Pb2ZrTiO6 [R3m] | DFT-PBEsol | crystal density: 8.099 g/cc | nearest-neighbor distance averaged over all atoms: 2.053 angstrom | a: 5.706 angstrom | cell parameter along the c axis: 14.17 angstrom | closest interatomic contact involving lead: 2.450 angstrom
Au (gold) | EAM (force field) | average volume per atom: 17 A^3/atom; vs measured: volume = 16.88 Å³/atom (293 K, diffraction)
orthorhombic Fe$_{2}$Pt$_{3}$Ni$_{3}$ [Cmmm] | revTPSS | computed energy gap: 0.0 eV
tetragonal Na$_{2}$Ni$_{2}$CS [P4mm], -1% biaxial strain in the (001) plane | DFT-PBEsol | computed energy gap: 0.0 eV
tetragonal ScGaAl$_{2}$N$_{4}$ [P$\bar{4}$2m] | SevenNet-l3i5 (machine-learned potential) | average volume per atom: 12 A^3/atom
Li2ZrTeO6 [R3], +1.6% biaxial strain in the (0001) plane | r²SCAN+D3(BJ)-ATM+SOC | CBM effective mass: 0.75 m₀
Pb2HfTiO6 [P4mm] | DFT-PBE | hole effective mass m$_{h}$* harmonically averaged over directions: 0.564 m₀ | Voigt–Reuss–Hill shear modulus: 40.55 GPa | Young's modulus (Voigt–Reuss–Hill average): 105.8 GPa | single-crystal elastic constant C11: 235.6 GPa | single-crystal elastic constant C12: 69.38 GPa
AgLiO [Cmme] | DFT-PBEsol | crystal density: 5.040 g/cc | nearest-neighbor distance averaged over all atoms: 1.881 angstrom | a: 6.112 angstrom | unit-cell parameter b: 6.127 angstrom | cell parameter along the c axis: 4.603 angstrom | Li-site bond length averaged over the 2 nearest neighbours: 1.802 angstrom
trigonal Ta$_{2}$WN$_{3}$ [P3] | DFT-r2SCAN | average volume per atom: 11 A^3/atom
Ag3Zn3Si2 [Pmm2] | DFT-PBE | average volume per atom: 16 A^3/atom
orthorhombic Al$_{3}$PAs$_{2}$ [Imm2], +2% uniaxial strain along [010] | GFN1-xTB (tight binding) | average volume per atom: 22 A^3/atom
orthorhombic GeSi$_{3}$O$_{8}$ [Cmmm], +1.6% biaxial strain in the (001) plane | DFT-PBEsol | distance from silicon to the furthest atom in its first coordination sphere: 1.890 angstrom | out-of-plane strain ε$_{⊥}$ for the (001) orientation: -0.825 %